Simulation summary

tetragonal TiAgZnGa in #99 by DFT (PBEsol) -> volume 15 Å³ per atom
monoclinic CrCo₂Ni₂ in #12 by LDA (VWN) (remark: doubtful) -> net magnetic moment 0.5 μB per atom
quartz (SiO₂) in #154, (0001) plane strained biaxially by +1% by HSE06+BSE -> binding energy of the lowest direct exciton 1.248 eV, refractive index at 589 nm with excitons 1.631 [lab value: unstrained SiO2 (quartz, P3121): refractive index 1.544 (optical frequencies); unstrained SiO2 (α-quartz, P3121): exciton binding energy 0.6 eV (single crystal, approximate, absorption edge minus first exciton peak)]
CsRb2ScP2O8 in P-3m1 by DFT (PBEsol) (remark: doubtful) -> hole mass (harmonic mean over directions) 2.666 m_e
hexagonal ScInSe₂ in #194, (0001) plane strained biaxially by -2% by hybrid DFT (HSE06) (remark: without LO-TO splitting) -> highest zone-center phonon frequency 315 cm⁻¹
rhombohedral ordered CdS₀.₄Se₀.₂Te₀.₄ in #160 by hybrid DFT (HSE06) -> theoretical band gap 0.8 eV
orthorhombic Mn₃Co in #47 by DFT (PBEsol) (remark: doubtful) -> density of states within about 0.2 eV of the Fermi level 1.235 states/eV per atom, mean Fermi velocity 2.740 10⁵ m/s, spin polarisation near the Fermi level 23.88 %, largest spin moment on one atom 1.406 μB
rhombohedral ordered Sc₀.₆In₀.₂Al₀.₂N in #160 by PET-OMAD-S (machine-learned potential) -> formation energy -1.4 eV per atom
trigonal CSi₃ in #164 by DFT (PBEsol) -> bulk modulus 110 GPa
MgAg2Zn3 in P6/mmm by PET-OMat-S (machine-learned potential) -> bulk modulus 74 GPa
HfRu2Ti in P4/mmm by DFT (r2SCAN) -> density of states within about 0.2 eV of the Fermi level 0.217 states/eV per atom, Drude plasma energy (mean over directions) 4.430 eV, Drude plasma energy (in the basal plane) 4.403 eV, Drude plasma energy (along c) 4.486 eV, resistivity times mean free path, ρλ (mean over directions) 18.88 10⁻¹⁶ Ω m², resistivity times mean free path, ρλ (in the basal plane) 19.10 10⁻¹⁶ Ω m²
Hg4Ag3 in I4/mmm by vdW-DF3-opt2 -> density of states within about 0.2 eV of the Fermi level 0.310 states/eV per atom
monoclinic ordered TlCl₀.₄Br₀.₆ in #12 by r2SCAN+rVV10 -> theoretical band gap 2.4 eV
rhombohedral In₅B₂NSb₆ in #160 by DFT (PBEsol) -> volume 27 Å³ per atom
hexagonal Ti₄ZnInN₂ in #187, [11̄00] axis strained uniaxially by -3% by DFT (PBEsol) -> density of states within about 0.2 eV of the Fermi level 0.477 states/eV per atom, energy relative to the unstrained cell 9.307 meV/atom, uniaxial stress, positive in tension -7.852 GPa
cubic TaMnIrAl in #216, [111] axis strained uniaxially by -0.75% by r2SCAN50 -> volume 14 Å³ per atom
chalcopyrite BeGeP₂ by DFT (PBEsol) (remark: doubtful) -> mean electronic relative permittivity 10.79, long-wavelength refractive index (mean over directions) 3.286
BaPb3Te4 in Cmmm by optB86b-vdW -> theoretical smallest direct gap 1.120 eV
trigonal SrMgAg₂In₂ in #164 by PET-MAD-S 1.6 (machine-learned potential) -> lowest optical phonon at the zone centre (negative if imaginary) 44.78 cm⁻¹
LiBeP in P-6m2 by DFT (r2SCAN) -> density 2.075 g/cm³, mean distance to the nearest neighbour 2.352 Å, lattice constant a 3.809 Å, lattice constant c 2.990 Å, mean distance from the Be site to its 12 nearest neighbours 2.659 Å [lab value: LiBeP (anti-PbFCl type, P4/nmm): density 1.98 g/cm³]
orthorhombic ordered Ge₀.₂₅Si₀.₇₅ in #59, (001) plane strained biaxially by -1.5% by MN12-SX -> theoretical smallest direct gap 1.285 eV
tetragonal BaPdZn₂Si in #107 by DFT (r2SCAN) -> volume 21 Å³ per atom
orthorhombic ordered Mg₀.₆Zn₀.₄Se₀.₄Te₀.₆ in #44, keeping the Cd₃Zn₂Se₂Te₃ lattice by SevenNet-0 (machine-learned potential) -> lowest optical phonon at the zone centre (negative if imaginary) 38.42 cm⁻¹
half-Heusler HfPdSn in F-43m, at 0.5 GPa by DFT (r2SCAN) -> volume 21 Å³ per atom [lab value: HfPdSn (F-43m) at ambient pressure: volume 20.83 Å³/atom (diffraction)]